DFT results

Formula & Symmetry & Case & Method & Remark & Theoretical direct gap E$_g$,dir [eV] & expt. \\
\hline
Al1 Ga3 N4 & P3m1, no. 156 & +1.6% [0001] uniaxial strain, lateral dimensions fixed & PBE0@PBE & - & 4.121 & Al1 Ga3 N4 (alloy, P63mc): band gap = 3.95 eV (film, 106 nm, 300 K, spectroscopic ellipsometry) \\
GaAl2P3 & P3m1 & - & HSE06 hybrid DFT & - & 3.027 & - \\
Mg1 O1 & P4$_2$/mnm, no. 136 & uniaxial strain ∥ [001]: -1% & GW (G0W0@PBEsol) & - & 5.699 & unstrained Mg1 O1 (Fm-3m): band gap = 7.8 eV \\
rutile HfO$_2$ & - & +3.6% [100] uniaxial strain, lateral dimensions fixed & GGA-PBEsol & - & 3.770 & unstrained HfO2 (phase not stated): smallest direct gap = 5.9 eV \\
O2 Si1 & Pna2$_1$, no. 33 & - & PBE0 & - & 8.186 & O2 Si1 (P42/mnm): optical gap = 8.75 eV (single crystal, 290 K, optical absorption threshold) \\
ScInAlN3 & I4mm & - & GW (G0W0@PBE) & - & 2.094 & - \\
Ca1 O3 Ti1 & P4mm, no. 99 & - & GW (G0W0@PBE) & - & 4.633 & Ca1 O3 Ti1 (orthorhombic perovskite, Pnma): smallest direct gap = 3.5 eV (Gamma-Gamma, approximate) \\
Zr3HfSe8 & P-4m2 & - & GGA-PBE & - & 0.348 & - \\
O1 Sn1 & Pmn2$_1$, no. 31 & - & DFT-LDA & - & 1.992 & O1 Sn1 (P4/nmm): smallest direct gap = 2.5 eV \\
Hg1 Mg1 Te3 Zn1 & Imm2, no. 44 & - & PBE0@PBE & - & 2.122 & - \\
Al2 Ga1 In1 Se6 & R3, no. 146 & - & GGA-PBEsol & - & 0.507 & - \\
Cd3 S2 Se2 Zn1 & Pm, no. 6 & (001) plane strained biaxially by -1.2% & HSE06@PBE & - & 1.785 & - \\
C8 Si5 Zr3 & P3m1, no. 156 & +2% [0001] uniaxial strain, lateral dimensions fixed & RPBE & - & 0.875 & - \\
wurtzite-derived ZnSiN$_2$ & - & uniaxial strain ∥ [010]: +1.5% & HSE06@PBE & - & 4.871 & - \\
Al2 La1 O6 Y1 & I$\bar{4}$2m, no. 121 & uniaxial strain ∥ [100]: -3.6% & GGA-PBE & - & 3.413 & - \\
rhombohedral BaTiO3 & R3m & +3% biaxial strain in the (0001) plane & HSE06 hybrid DFT & - & 4.743 & unstrained BaTiO3 (tetragonal, P4mm): smallest direct gap = 3.05 eV (single crystal, 298 K, from k^2 extrapolation, optical absorption edge) \\
Y3Sc2InN6 & Pm & +5.4% shear strain between [100] and [010] & GGA-PBE & - & 0.460 & - \\
O2 Sn1 Sr1 & Cmc2$_1$, no. 36 & - & rVV10 & - & 0.992 & - \\
wurtzite AlSb & P6$_3$mc, no. 186 & - & GGA-PBE & - & 0.933 & AlSb (F-43m): smallest direct gap = 2.27 eV (300 K) \\
WMo3Se8 & Pmm2 & +2.25% uniaxial strain along [100], other dimensions held & DFT-LDA & - & 1.248 & - \\
In2AlP2Sb & Imm2 & +1.5% biaxial strain in the (100) plane, other dimensions held & HSE06@PBE & - & 0.714 & - \\
In1 N2 Sc1 & P$\bar{4}$m2, no. 115 & (001) plane strained biaxially by -1% & GW (G0W0@PBE) & - & 2.724 & - \\
Al1 O6 Sc3 & R3, no. 146 & uniaxial strain ∥ [0001]: -3% & GGA-PBE & - & 4.350 & - \\
S1 Se1 Zn2 & P3m1, no. 156 & - & PBEsol0 & - & 3.259 & - \\
Li2 O3 Ti1 & Immm, no. 71 & [001]–[100] shear strain: +3.38% & TASK & - & 3.262 & - \\
Ba1 Hf3 O9 Sr2 & P4/mmm, no. 123 & - & HSE06 hybrid DFT & - & 5.567 & - \\
O6 Pb2 Ti1 Zr1 & Imm2, no. 44 & [010]–[001] shear strain: +4.5% & HSEsol & - & 4.221 & - \\
Pt1 S4 Sn1 & C2/m, no. 12 & - & PBE+D3(BJ) & - & 1.266 & - \\
In1 Te1 & C2/m, no. 12 & - & GGA-PBE & doubtful: the gap is so narrow that the bands may be crossed or inverted & 0.209 & In1 Te1 (I4/mcm): band gap = 0.22 eV (polycrystal, optical absorption) \\
Ga7 P4 Sb3 & Cm, no. 8 & Cm site ordering, fraction of unlike pairs = 48% & PBE+D4 & doubtful: the gap is so narrow that the bands may be crossed or inverted & 0.122 & - \\
Al4PAs3 & R3m & - & GW (G0W0@PBE) & doubtful: the k-mesh, or the interpolation on it, may be too coarse & 2.937 & - \\
Hf3 O8 Zr1 & P$\bar{4}$m2, no. 115 & (100) plane strained biaxially by -1% & GGA-PBE & - & 4.336 & - \\